formula, space group, case, method, remark, result, measured
Y2CoGa8, P4/mmm, "neutral gallium self-interstitial, 33-atom supercell, referenced to the pure elements", SevenNet-0 (machine-learned potential), doubtful, E_form 0.06 eV, -
Mo2S2SeTe, P3m1, "neutral selenium-on-tellurium antisite defect, 24-atom host supercell", PBE+D3(BJ), -, mean radial displacement of the defect's first coordination shell (positive outward) -0.028 angstrom; displacement d_max of the most displaced host atom 0.028 angstrom, -
Nb4WCN4, P3m1, -, DFT (r2SCAN), -, density of states within about 0.4 eV of the Fermi energy 0.201 states/eV per atom, -
SiGe(010) slab, Cm, 7.9 Å thick hydrogen-passivated film, PBE0@PBE, -, calculated Eg (direct) 2.490 eV, -
SnBiSbTe4, R3m, -, rev-vdW-DF2, -, G_VRH 21.32 GPa; Hill-averaged Young's modulus 52.75 GPa; elastic tensor component C11 69.97 GPa; elastic tensor component C12 17.10 GPa; elastic tensor component C13 23.19 GPa, -
Au3CuSn4, P-3m1, -, DFT (PBEsol), -, density of states within about 0.2 eV of the Fermi energy 0.352 states/eV per atom, -
ZrTi3O8, Cm, -, DFT (PBE), -, length of lattice vector a 12.54 angstrom; b-axis lattice constant 3.823 angstrom; unit-cell edge length c 6.743 angstrom, -
titanium disilicide, Immm, -, DFT (r2SCAN), -, volume per atom 13.9 Å³ per atom, TiSi2 (Fddd): volume 14.14 Å³/atom (diffraction)
PdNb2S3Se3, Cm, "sheet, 2 layers", DFT (PBE), doubtful, electron work function 5.34 eV, -
potassium hexaiodorhenate, Fm-3m, -, AM05, doubtful: it includes the strain energy of another functional's geometry, E_form -0.66 eV per atom, -
alpha-LiBi(110) slab, -, 4.7 Å slab, AM05, doubtful, E_surf 0.47 J m⁻², -
Al5As2Sb3(100) slab, I-4m2, 8.5 Å slab, DFT (PBEsol), -, mean NN distance 2.536 angstrom; film thickness (nucleus to nucleus) 7.562 angstrom; minimum nearest-neighbour distance 2.438 angstrom, -